{"compound": "L12 Ni3Pd", "space_group": "#221", "method": "PBEsol", "volume [Å³ per atom]": 11.5}
{"compound": "NbNi2In", "space_group": "#123", "method": "PBEsol", "volume [Å³ per atom]": 14.8}
{"compound": "MgZnGeO4", "space_group": "C2/m", "method": "rigid-ion Morse (force field)", "volume [Å³ per atom]": 11.2}
{"compound": "LuSc2N3", "space_group": "#71", "method": "PBE", "volume [Å³ per atom]": 12.2}
{"compound": "Cu2GaAlO4", "space_group": "P-3m1", "method": "MACE-MPA-0 (machine-learned potential)", "volume [Å³ per atom]": 10.9}
{"compound": "MgZnCl4", "space_group": "#12", "method": "PBE+D3", "volume [Å³ per atom]": 22.0}
{"compound": "KInTe2", "space_group": "#140", "method": "PBEsol", "volume [Å³ per atom]": 33.3, "measured": "volume = 33.53 Å³/atom (diffraction)"}
{"compound": "GeSi2N4", "space_group": "#160", "method": "PBE", "volume [Å³ per atom]": 9.0}
{"compound": "HfZr3O8", "space_group": "#121", "method": "PBE", "volume [Å³ per atom]": 11.5}
{"compound": "tetragonal diiron arsenide", "space_group": "#129", "method": "PET-OMat-S (machine-learned potential)", "volume [Å³ per atom]": 13.4, "measured": "volume = 13.10 Å³/atom (diffraction)"}
{"compound": "WCrO6", "space_group": "P4/mmm", "method": "PET-OMat-S (machine-learned potential)", "volume [Å³ per atom]": 13.7}
{"compound": "HfZrN2I2", "space_group": "#160", "method": "PBE+D3(BJ)", "volume [Å³ per atom]": 20.4}